Simulation summary

Formula  Space group  Case  Method  Result  expt.
Ni6Cu2C  Fm-3m  -  PBEsol  phonon-limited resistivity at 300 K 6.9 μΩ cm  -
zirconium germanate (ZrGeO4)  Cmmm  under biaxial strain of -2.25% in the (010) plane, other dimensions fixed  HSE06  computed smallest direct gap 3.348 eV  -
Hg3STe2  Cmc21  -  PET-OMAD-S (machine-learned potential)  bulk modulus 46 GPa  -
Ni3W  I4/mmm  -  GAM  formation energy 0.02 eV/atom  -
LiTiPtIn  F-43m  -  WC  computed smallest direct gap 1.352 eV  -
AlLaSSe  Pm  -  BEEF-vdW  energy of mixing from LaAlSe2 and LaAlS2 in the Pm structure 32.83 meV/atom  -
InGaAl2N4  R3m  -3.6% biaxial strain in the (0001) plane, other dimensions held  PET-OMAD-S (machine-learned potential)  energy relative to the unstrained cell 43.09 meV/atom; mean in-plane stress, positive in tension -17.42 GPa  -
Al4PtSn  P4/mmm  -  HSE12s  density of states within about 0.2 eV of the Fermi level 0.214 states/eV per atom  -
Al3CuIrMo3  P3m1  -  PET-OMAD-S (machine-learned potential)  lowest optical phonon at the zone centre (negative if imaginary) 86.05 cm⁻¹  -
gallium nitride (GaN)  P42/mnm  P = 12 GPa  r²SCAN  lattice constant a 5.350 Å; lattice constant c 3.151 Å; density 6.165 g/cm³; mean distance to the nearest neighbour 1.882 Å; shortest distance from Ga to its first shell of neighbours 1.882 Å; longest distance from Ga to its first shell of neighbours 1.947 Å  GaN (hexagonal, P63mc) at ambient pressure: density 6.1 g/cm³ (293 K)
CaGeN  P4/nmm  +2% strain applied along the [001] axis  MACE-MPA-0 (machine-learned potential)  volume 16.2 Å³/atom  -
ordered AlP0.5Sb0.5  Cm  -  GW (G0W0 from HSE06)  computed band gap 1.71 eV  -
Au2CaMgSi  I-4m2  -  BEEF-vdW  volume 21.5 Å³/atom  -
AuTi2V  P4/mmm  -  r²SCAN  resistivity from phonons at 300 K (in the basal plane) 24.69 μΩ cm; resistivity from phonons at 300 K (along c) 42.11 μΩ cm; electron-phonon coupling constant λ 0.592; electrons' mean free path at 300 K 3.206 nm  -
P3SiZr2  P-4m2  -  MACE-MPA-0 (machine-learned potential)  lowest optical phonon at the zone centre (negative if imaginary) 117.8 cm⁻¹  -
chlorine (Cl)  Fmmm  P = 2 GPa  rVV10  volume 24.5 Å³/atom  Cl (Cmce) at ambient pressure: volume 29.12 Å³/atom (160 K, diffraction)